Simulation summary

Compound  Symmetry  System  Theory  Remark  Result  measured
hexagonal Sc2GaAlO6  P-6m2, hexagonal  -  PBEsol  -  lattice parameter a 3.257 Å; lattice constant c 11.62 Å; ρ_calc 4.397 g/cm^3; average nearest-neighbour interatomic distance 1.939 Å; minimum first-shell coordination distance d_min of O 1.856 Å; distance from O to its farthest first-shell neighbor 2.129 Å  -
orthorhombic MgPbHfTiO6  Amm2, orthorhombic  under an applied pressure of 6 GPa  r2SCAN  -  electron effective mass m* 0.95 m₀  -
trigonal Pb3C2Ge  P3m1, trigonal  under an applied pressure of 1 GPa  LDA  -  density of electronic states g(E) within roughly 0.4 eV on either side of the Fermi level 0.197 states/eV per atom  -
trigonal NbWSSe3  P3m1, trigonal  -  GFN1-xTB (tight binding)  -  K0 52 GPa  -
monoclinic SnGeSSe  Pm, monoclinic  -  HSE06@PBE  -  calculated band-gap energy 1.0 eV  -
cubic In2Pb  Fd-3m, cubic  -  SCAN  -  density of electronic states g(E) within roughly 0.2 eV on either side of the Fermi level 0.481 states/eV per atom  -
cubic Sr2NiWO6  Fm-3m, cubic  -  PET-OMat-S+D3(BJ) (machine-learned potential)  -  mean atomic volume 13 Å^3/atom  Sr2NiWO6 (I4/m): volume = 12.22 Å³/atom (diffraction)
MnBiInTe4  -  nanosheet  PBE  -  density of electronic states g(E) within roughly 0.2 eV on either side of the Fermi level 0.239 states/eV per atom; degree of spin polarisation around EF 41.21 %; highest spin magnetic moment among all atomic sites 4.166 Bohr magnetons  -
monoclinic GeSi11  C2, monoclinic  -  GFN1-xTB (tight binding)  -  polycrystalline longitudinal elastic wave velocity vl 7.764 km s⁻¹; shear sound speed (polycrystalline) 4.379 km s⁻¹; θD from the mean sound velocity 516.2 K  -
Au2BiSbSe4  Cc  on the lattice of Au2BiSbS4  HSEsol  -  calculated minimum vertical band gap 1.651 eV  -
rhombohedral SrBiFeMnO6  R3, rhombohedral  -4.5% strain along the [0001] axis, no transverse cell relaxation  LDA  -  highest spin magnetic moment among all atomic sites 3.705 Bohr magnetons  -
rhombohedral Li2NbVF6  R3, rhombohedral  +1.12% [0001]/[11-20] shear strain  PBEsol  doubtful  harmonic mean of the directional hole effective masses 2.810 m₀; strain energy Es 0.153 meV per atom; shearing stress (τ) 0.439 GPa  -